First-principles data

Crystal, Symmetry, Method, Remark, Ratio of bulk to shear moduli (K/G), Speed of longitudinal sound waves [km/s], Shear sound velocity [km/s], Debye sound velocity v_D [km/s], Debye temperature θ_D [K], Amorphous limit of the lattice thermal conductivity [W/(m K)], experiment
MgZr₃Mn₂, P4/mmm, r²SCAN, "metallic, and in good metals electrons carry most of the heat", 1.73, 4.85, 2.77, 3.08, 336, 0.78, -
BaSrZnIn, F4̄3m, r²SCAN, "metallic, and in good metals electrons carry most of the heat", 1.71, 3.08, 1.77, 1.96, 180, 0.35, -
Y₂Si₄CN₆, P2₁/c, r²SCAN, -, 1.64, 8.77, 5.09, 5.65, 741, 2.0, -
Cs₂U₃(HPO₃)₄(PO₄)₂, C2/m, r2SCAN+U, -, 2.37, 3.38, 1.75, 1.96, 233, 0.61, -
La₄Si₄I₃, C2/m, r2SCAN+rVV10, "metallic, and in good metals electrons carry most of the heat", 1.88, 3.88, 2.16, 2.41, 232, 0.48, -
ScCrB₄, Pbam, r²SCAN, "metallic, and in good metals electrons carry most of the heat", 1.01, 10.8, 7.05, 7.73, 1107, 3.2, -
GaAlTe2, Pnma, r2SCAN+rVV10, -, 1.50, 3.30, 1.96, 2.17, 209, 0.42, -
wurtzstannite CZGeS, -, r²SCAN, -, 2.21, 5.47, 2.91, 3.25, 365, 0.90, "Cu2ZnGeS4 (I-42m): Debye temperature = 340 K (polycrystal, from elastic constants, from ultrasonic pulse-echo speeds of sound)"
La₂PtAs₂, P6₃/mmc, r2SCAN+rVV10, "metallic, and in good metals electrons carry most of the heat", 2.25, 4.28, 2.26, 2.53, 257, 0.57, -
V6FeGa, Pm-3, r²SCAN, "metallic, and in good metals electrons carry most of the heat", 1.87, 6.58, 3.68, 4.09, 519, 1.4, -
Ti₂Mo₂C₃, C2/m, r²SCAN, "metallic, and in good metals electrons carry most of the heat", 1.52, 8.11, 4.80, 5.32, 706, 2.0, -
Ba₃Au₃Zn, C2/m, r²SCAN, "metallic, and in good metals electrons carry most of the heat", 2.77, 2.51, 1.24, 1.39, 131, 0.28, -
BaSrSi₄O₄N₄, P1, r²SCAN, -, 1.94, 6.51, 3.60, 4.01, 503, 1.4, -
Ti₅In₃, Cmmm, r²SCAN, "metallic, and in good metals electrons carry most of the heat", 2.10, 5.07, 2.74, 3.06, 341, 0.83, -
C₁₂H₃₂Cl₂MgN₄O₆, P1̄, r2SCAN+rVV10, -, 2.53, 3.91, 1.99, 2.23, 320, 1.0, -
Y2GeS5, P21/c, r²SCAN, -, 2.53, 5.05, 2.57, 2.88, 308, 0.73, -